Simulation summary

W<sub>2</sub>Ru<sub>5</sub>Ir [Amm2]
functional: r²SCAN
electronic DOS in a window of about ±0.2 eV centered on the Fermi energy: 0.812 states/eV per atom
isotropic shear modulus μ (Hill approximation): 196.9 GPa
Hill-averaged Young's modulus: 495.8 GPa
Poisson's ratio (Voigt–Reuss–Hill average): 0.259
v<sub>L</sub> (polycrystal): 6.213 km s⁻¹
isotropic aggregate V<sub>S</sub>: 3.543 km s⁻¹

NbRu<sub>4</sub>Al<sub>3</sub> [Cmmm]
functional: PBEsol
heat of formation: -0.65 eV per atom

Sc5Co4Sn [P4/mmm]
functional: r²SCAN
remark: doubtful: it relaxed to a cell whose proportions differ from the given one's by over 8%
magnetization M: 0.17 μB/atom

Cu<sub>3</sub>As [Pm-3m]
functional: evGW0@PBEsol
computed minimum vertical band gap: 1.277 eV

Ag<sub>2</sub>GeS<sub>3</sub> [Cmc2<sub>1</sub>]
functional: GW (G₀W₀@r2SCAN)
computed minimum vertical band gap: 1.827 eV
measured: smallest direct gap = 2.13 eV (powder, UV-vis diffuse reflectance)

CoAgRu<sub>6</sub> [P2/m]
functional: PBEsol+DMFT
maximum long-time d-shell magnetic moment in the paramagnetic phase: 0.984 μB
max. instantaneous d moment: 1.700 μB
quasi-particle mass in units of the bare band mass: 1.788

ZrPbTe4 [Cmc21], at 1.5 GPa
functional: r2SCAN+rVV10
atomic volume: 31.3 A^3/atom

TiTaW<sub>3</sub> [Fmm2]
functional: r²SCAN
atomic volume: 16.4 A^3/atom

CoNi<sub>5</sub> [C2/m], under biaxial strain of -2% in the (001) plane
functional: PBEsol
electronic DOS in a window of about ±0.2 eV centered on the Fermi energy: 1.268 states/eV per atom
spin polarisation in the vicinity of the Fermi level: -75.28 %
largest local spin magnetic moment μ<sub>spin</sub>: 1.673 μB
strain energy E<sub>s</sub>: 13.79 meV atom⁻¹
avg. in-plane stress (+ = tension): -11.04 GPa

Au<sub>2</sub>AlAsSe<sub>4</sub> [I-4]
functional: HSE06
computed minimum vertical band gap: 1.429 eV
m<sub>h</sub>* (harmonic average over directions): 0.476 m₀

SrCu<sub>2</sub>BiF<sub>8</sub> [P-1], same cell size and shape as SrAg<sub>2</sub>BiF<sub>8</sub>
functional: PBEsol
magnetization M: 0.08 μB/atom

V2Fe3Sn3 [Pmmm]
functional: SevenNet-0 (machine-learned potential)
bulk modulus: 126 GPa

CsKMgPb [Amm2]
functional: WC
electronic DOS in a window of about ±0.2 eV centered on the Fermi energy: 0.334 states/eV per atom
energy per atom referenced to the P21/m structure: 9.49 meV atom⁻¹

BaSrScHfO<sub>6</sub> [F-43m]
functional: HSE06
Poisson's ratio (Voigt–Reuss–Hill average): 0.266
v<sub>L</sub> (polycrystal): 6.354 km s⁻¹
isotropic aggregate V<sub>S</sub>: 3.586 km s⁻¹
elastic-constant Debye temperature T<sub>D</sub>: 489.7 K

LuInO<sub>3</sub> [Cmc2<sub>1</sub>]
functional: r2SCAN+D3(BJ)
crystallographic density D<sub>x</sub>: 8.419 g/cc
mean nearest-neighbour distance: 2.104 angstrom
cell parameter a: 3.439 angstrom
unit-cell parameter b: 13.46 angstrom
c: 5.756 angstrom
average first-shell bond length around the O site: 2.192 angstrom
measured: LuInO3 (P63cm): density = 8.3 g/cm³

C<sub>14</sub>H<sub>16</sub>Cl<sub>2</sub>N<sub>2</sub>O<sub>6</sub> [P-1]
functional: evGW@r2SCAN
computed band gap: 4.79 eV

Sc<sub>5</sub>PdSn<sub>4</sub> [P4/mmm]
functional: PBEsol
lowest Γ-point phonon frequency excluding acoustic modes (imaginary reported as negative): 38.05 1/cm

Pt7Ni2 [P-31m], spins ferromagnetic
functional: r²SCAN
magnetization M: 0.46 μB/atom

Mg<sub>3</sub>Hg<sub>4</sub>Se<sub>2</sub>Te<sub>5</sub> [R3m], -0.8% axial strain in the [0001] direction
functional: BEEF-vdW
atomic volume: 34.3 A^3/atom

Hg<sub>2</sub>Zn<sub>2</sub>S<sub>3</sub>Te [R3m], under biaxial strain of -1% in the (11-20) plane
functional: r²SCAN
strain energy E<sub>s</sub>: 1.362 meV atom⁻¹
avg. in-plane stress (+ = tension): -0.898 GPa

UV<sub>2</sub> [Fd-3m], +3% axial strain in the [001] direction
functional: r²SCAN
computed band gap: 0.00 eV

SnGe4Se3Te2 [I4mm]
functional: PBEsol
heat of formation: -0.19 eV per atom

TaIrCo<sub>4</sub> [F-43m], under biaxial strain of +1.5% in the (001) plane
functional: HSE06
electronic DOS in a window of about ±0.2 eV centered on the Fermi energy: 0.384 states/eV per atom
spin polarisation in the vicinity of the Fermi level: -80.68 %
largest local spin magnetic moment μ<sub>spin</sub>: 2.124 μB

Hf<sub>2</sub>Ti<sub>2</sub>IrCu [P4/mmm]
functional: r2SCAN+SOC
atomic volume: 16.9 A^3/atom

HgPt<sub>5</sub>Pd<sub>2</sub> [I4/mmm]
functional: HSE06
computed band gap: 0.00 eV

MnCu<sub>4</sub>In [F-43m], moments aligned in the same direction
functional: PBEsol
atomic volume: 13.4 A^3/atom

Ir3Te2 [R32]
functional: WC
remark: doubtful: it includes the strain energy of another functional's geometry
heat of formation: 0.21 eV per atom

YSi<sub>3</sub> [I4/mmm]
functional: r²SCAN
elastic stiffness c33: 178.4 GPa
elastic stiffness c44: 54.54 GPa
Poisson's ratio (Voigt–Reuss–Hill average): 0.264
v<sub>L</sub> (polycrystal): 6.295 km s⁻¹
isotropic aggregate V<sub>S</sub>: 3.566 km s⁻¹
elastic-constant Debye temperature T<sub>D</sub>: 453.4 K

Ti<sub>3</sub>Pt [Cmcm]
functional: PBEsol
remark: without LO-TO splitting
highest-frequency Γ mode without LO–TO splitting: 278 1/cm

CrRhNi<sub>6</sub> [Fmmm]
functional: r²SCAN
magnetization M: 0.81 μB/atom

C12H14N4O2 [P21/c], at 6 GPa
functional: rVV10
computed minimum vertical band gap: 2.960 eV

Ta4ReTe10 [Cm], +2% biaxial strain in the (001) plane, other dimensions held
functional: r²SCAN
computed band gap: 0.00 eV